Simulation summary

* orthorhombic Rh7Ni2Zn3C3 [Pmma, No. 51]: DFT (PBE) volume 12.1 Å³/atom
* YSc2In2N5 [R3m]: SevenNet-l3i5+D3(BJ) (machine-learned potential) volume 12.5 Å³/atom
* tetragonal NiCuAl2 [P4/mmm, No. 123], (110) biaxial strain, ε = -3%: MACE-MPA-0 (machine-learned potential) volume 12.0 Å³/atom
* orthorhombic HMnO2 [Pnma, No. 62], starting space group: Pmc21: r2SCAN meta-GGA (remark: not the ground state) volume 8.8 Å³/atom [observed: volume = 8.72 Å³/atom (diffraction)]
* Te-I, (0001) biaxial strain, ε = +0.75%: r2SCAN+D3(BJ) volume 34.2 Å³/atom [observed: unstrained Te (P3121): volume = 34.00 Å³/atom (diffraction)]
* hexagonal ordered Sn0.5Ge0.5 [P63mc, No. 186], ε_[11-20] = -0.8%, uniaxial: GFN1-xTB (tight binding) volume 28.2 Å³/atom
* β-Si3N4, ε_[0001] = +1%, uniaxial: DFT (PBEsol) volume 10.5 Å³/atom [observed: unstrained Si3N4 (P63/m): volume = 10.40 Å³/atom (295 K, diffraction)]
* orthorhombic SiO2 [Pna21, No. 33], ε_[001] = +1.6%, uniaxial: BKS (force field) (remark: doubtful: this method may have relaxed the cell to another structure than the given one) volume 14.9 Å³/atom [observed: unstrained SiO2 (P3121): volume = 12.56 Å³/atom (diffraction)]
* InGaN2 [P63mc], at 4 GPa: GFN1-xTB (tight binding) volume 13.4 Å³/atom
* rhombohedral Y2Cr17C3 [R-3m, No. 166]: DFT (PBE) volume 12.5 Å³/atom
* Ta3NbN4 [Pmm2]: PET-OMat-S (machine-learned potential) volume 11.0 Å³/atom
* trigonal Au2BiGaO4 [P-3m1, No. 164]: MACE-MPA-0 (machine-learned potential) volume 15.5 Å³/atom
* tetragonal Pb2InVO6 [P4/mmm, No. 123]: r2SCAN meta-GGA volume 13.1 Å³/atom
* antiperovskite Cr3GaN: r2SCAN meta-GGA volume 11.0 Å³/atom
* tetragonal NbTiO4 [I-4m2, No. 119]: DFT (PBEsol) volume 12.1 Å³/atom
* SrCaF4 [P4/mmm]: DFT (PBEsol) volume 14.6 Å³/atom